Simulation summary

Measurements on unstrained GeTe (Fm-3m) find a volume of 27.27 Å³/atom (diffraction). We ran PBEsol on rhombohedral GeTe (under biaxial strain of -0.8% in the (0001) plane) and found that its cell volume per atom is 26.0 Å3/atom.

When trigonal ZrTi₂N₃ (zirconium titanium nitride) (space group P-3m1, #164) is calculated with PET-OMat-S (machine-learned potential), the cell volume per atom is 10.5 Å3/atom.

We ran PBEsol on monoclinic ordered BaMg₂Sb₀.₅As₁.₅ (space group Cm, #8) and found that its cell volume per atom is 27.7 Å3/atom.

Experiment gives PtAl2 (Fm-3m) at ambient pressure a volume of 17.20 Å³/atom (diffraction). We ran AM05 on fluorite-type PtAl2 (space group Fm-3m) (at 1.5 GPa) and found that its cell volume per atom is 17.0 Å3/atom.

In experiments on LiNbO3 (R3c) at ambient pressure, the volume is 10.62 Å³/atom (300 K, diffraction). When ferroelectric LiNbO₃ (space group R3c, #161) (4 GPa) is calculated with LAK, the cell volume per atom is 10.6 Å3/atom.

We ran r2SCAN on tetragonal ordered W₀.₇₅Mo₀.₂₅ (space group P4/mmm, #123) and found that its cell volume per atom is 15.8 Å3/atom.

When Sb2AlP3 (space group I-4m2) is calculated with r²SCAN+D3(BJ), the cell volume per atom is 24.8 Å3/atom.

When tetragonal TiRhIrAl intermetallic (space group P4mm, #99) is calculated with MACE-MPA-0 (machine-learned potential), the cell volume per atom is 14.3 Å3/atom.

Experiment gives unstrained CaC2 (P-1) a volume of 16.32 Å³/atom (diffraction). When CaC2-I (space group I4/mmm) (+1% uniaxial strain along [110]) is calculated with r2SCAN, the cell volume per atom is 16.1 Å3/atom.

We ran BLYP on rock salt HfC and found that its cell volume per atom is 13.0 Å3/atom.

When MgBeSe2 (space group P3m1) is calculated with PBEsol, the cell volume per atom is 21.3 Å3/atom.

In experiments on Pt2Si (I4/mmm), the volume is 15.49 Å³/atom (diffraction). When alpha-Pt₂Si is calculated with r2SCAN, the cell volume per atom is 15.4 Å3/atom.

We ran PBEsol on tetragonal TiAgGa₂ intermetallic (space group I-4m2, #119) and found that its cell volume per atom is 15.9 Å3/atom.

Measurements on Ag (Fm-3m) find a volume of 17.06 Å³/atom (diffraction). We ran MEAM (force field) on cubic Ag (space group Im-3m, #229) and found that its cell volume per atom is 16.5 Å3/atom.

In experiments on unstrained InP (F-43m), the volume is 25.03 Å³/atom (diffraction). When zinc blende InP (-1.5% uniaxial strain parallel to [111]) is calculated with PET-MAD-S 1.6 (machine-learned potential), the cell volume per atom is 25.5 Å3/atom.

When tetragonal Ti₂RuAl intermetallic (space group P4/mmm, #123) is calculated with PBEsol, the cell volume per atom is 14.9 Å3/atom.

Experimentally, unstrained BPO4 (I-4) has a volume of 10.38 Å³/atom (diffraction). When cristobalite-type BPO₄ (space group I-4, #82) (under biaxial strain of +1% in the (100) plane) is calculated with r2SCAN, the cell volume per atom is 10.7 Å3/atom.

Experimentally, unstrained BP (F-43m) has a volume of 11.77 Å³/atom (diffraction). We ran GFN1-xTB (tight binding) on zinc-blende BP (space group F-43m) (+0.75% uniaxial strain along [111]) and found that its cell volume per atom is 12.0 Å3/atom.

We ran PBEsol on tetragonal Sc₂GaN₃ (scandium gallium nitride) (space group I4/mmm, #139) and found that its cell volume per atom is 10.7 Å3/atom.

We ran MACE-MPA-0 (machine-learned potential) on tetragonal HfZrCSi (space group P4/mmm, #123) and found that its cell volume per atom is 16.2 Å3/atom.

Experimentally, unstrained C (Fd-3m) has a volume of 5.67 Å³/atom (diffraction). We ran LDA on rhombohedral C (space group R-3m, #166) (under biaxial strain of -1% in the (0001) plane) and found that its cell volume per atom is 8.7 Å3/atom.

We ran rSCAN on zinc blende AlP (space group F-43m, #216) (2 GPa) and found that its cell volume per atom is 20.0 Å3/atom.

When LaS (Fm-3m) is measured, the volume is 25.08 Å³/atom (diffraction). We ran PBEsol on hexagonal LaS (lanthanum sulfide) (space group P6₃/mmc, #194) and found that its cell volume per atom is 25.1 Å3/atom.

We ran PBEsol on cubic ordered K₀.₂₅Na₀.₇₅Br (space group Pm-3m, #221) and found that its cell volume per atom is 28.7 Å3/atom.

We ran PBE on tetragonal CuRh intermetallic (space group P4/mmm, #123) and found that its cell volume per atom is 13.2 Å3/atom.

When trigonal Ga₂AlP₃ (gallium aluminum phosphide) (space group P3m1, #156) is calculated with PBE+D3, the cell volume per atom is 20.6 Å3/atom.

When CuAu-ordered GaP₀.₅As₀.₅ (space group P-4m2, #115) (under biaxial strain of +2.25% in the (001) plane) is calculated with GFN1-xTB (tight binding), the cell volume per atom is 23.7 Å3/atom.

When GeSi3 (space group P-4m2) (+2.4% biaxial strain in the (110) plane) is calculated with PBEsol, the cell volume per atom is 21.2 Å3/atom.

When tetragonal Ti₂RuMo intermetallic (space group P4/mmm, #123) is calculated with PBEsol, the cell volume per atom is 14.7 Å3/atom.

As measured, ZnSe (F-43m) has a volume of 22.55 Å³/atom (diffraction). We ran PBEsol on zinc blende ZnSe (space group F-43m, #216) and found that its cell volume per atom is 22.4 Å3/atom.

We ran PET-MAD-S 1.6 (machine-learned potential) on Cu2Al3 (space group P-3m1) (-2% biaxial strain in the (0001) plane) and found that its cell volume per atom is 14.2 Å3/atom.

As measured, AgGaSe2 (I-42d) has a volume of 24.26 Å³/atom (diffraction). When chalcopyrite AgGaSe₂ is calculated with PBEsol, the cell volume per atom is 24.3 Å3/atom.